r²SCANh predicts that Li3PS4 [I-42m] has a volume of 19.5 Å³/atom. r²SCAN+U predicts that monoclinic Be1 Mn1 O4 Si1 [P2_1, No. 4] has a volume of 10.8 Å³/atom. r2SCAN meta-GGA gives perovskite NaSbO3 [Pnma, No. 62] a volume of 11.3 Å³/atom. When it is measured, the volume is 11.21 Å³/atom (diffraction). r2SCAN meta-GGA predicts that triclinic Cl1 Lu1 Mo1 O4 [P-1, No. 2] has a volume of 16.7 Å³/atom. r2SCAN meta-GGA gives defect chalcopyrite CdIn2Se4 a volume of 29.4 Å³/atom. r2SCAN meta-GGA predicts that monoclinic Bi1 Cs2 Nb1 O6 [C2/m, No. 12] has a volume of 18.8 Å³/atom. DFT (PBE) gives PbS [Pm] a volume of 47.8 Å³/atom. When PbS (Fm-3m) is measured, the volume is 25.98 Å³/atom (200 K, diffraction). HSE06 hybrid DFT gives orthorhombic Cu1 I1 O2 Sr1 [Cmcm, No. 63] a volume of 21.4 Å³/atom. r²SCAN+U gives rhombohedral Mo1 Ni1 O7 W1 [R3, No. 146] a volume of 18.2 Å³/atom. r²SCAN+rVV10 gives orthorhombic Ca2 Cd1 Sb2 [Pnma, No. 62] a volume of 29.3 Å³/atom. Experiment gives Ca2 Cd1 Sb2 (Pnma) a volume of 29.25 Å³/atom (120 K, diffraction). DFT (PBEsol) gives rhombohedral B6 Cr12 La1 [R-3m, No. 166] a volume of 10.8 Å³/atom. r2SCAN meta-GGA gives rhombohedral Li4 Mg1 N2 [R-3m, No. 166] a volume of 9.3 Å³/atom. r2SCAN meta-GGA gives trigonal Ba1 Bi4 Mg5 [P-3m1, No. 164] a volume of 31.1 Å³/atom. r²SCAN+U predicts that orthorhombic Cr1 Nd1 O3 [Pnma, No. 62] has a volume of 11.6 Å³/atom. In the lab, Cr1 Nd1 O3 (Pnma) shows a volume of 11.43 Å³/atom (diffraction). r²SCAN+rVV10 gives monoclinic As7 Rb3 [P2_1, No. 4] a volume of 33.2 Å³/atom. Experiment gives As7 Rb3 (P21/c) a volume of 33.38 Å³/atom (diffraction). r²SCAN+rVV10 predicts that trigonal Cl1 In1 Se1 [P-3m1, No. 164] has a volume of 26.3 Å³/atom.